Compound & Symmetry & Case & measured & Theory & Remark & Result \\
\hline
ZrWMo2Se2Te6 & Pm, No. 6 & - & - & DFT-LDA & doubtful: it includes the strain energy of another functional's geometry & E_form -0.41 eV/atom \\
InSbTe3 & R3m, No. 160 & freestanding sheet, 1 layer thick & - & DFT-LDA & doubtful & electron affinity (EA) 5.15 eV \\
WMo2 & Fmmm & (001) surface, 20.0 Å film & - & DFT (PBEsol) & - & workfunction 4.62 eV \\
orthorhombic GeS & Pnma & sheet, 4 layers & GeS (orthorhombic layered, Pnma): ionisation energy 5.74 eV (XPS) & r2SCAN meta-GGA & - & ionization energy 5.09 eV \\
ScGa3Al2N6 & P3m1, No. 156 & tin dopant on an aluminum site (SnAl) (site 2 of 2), 16.7% Sn-doped & - & DFT (PBE) & doubtful & net spin magnetization integrated over the cell 0.426 Bohr magnetons; max. atomic spin moment ms 0.069 Bohr magnetons \\
Sc2In2AlN5 & C2/m & (100) surface, 18.3 Å film & - & r2SCAN meta-GGA & - & average nearest-neighbor distance 2.149 Å; extent of the slab's atomic coordinates along the surface normal 17.38 Å; closest atom–atom distance 1.877 Å \\
hR3-CaSi2 & - & neutral silicon vacancy defect (VSi), 48-atom host supercell, Si-rich regime & - & PBE+D3(BJ) & doubtful: it includes the strain energy of another functional's geometry & defect formation enthalpy ΔHf 2.73 eV \\
AlCu & C2/m, No. 12 & - & - & DFT (PBE) & - & closest atom–atom distance 2.570 Å \\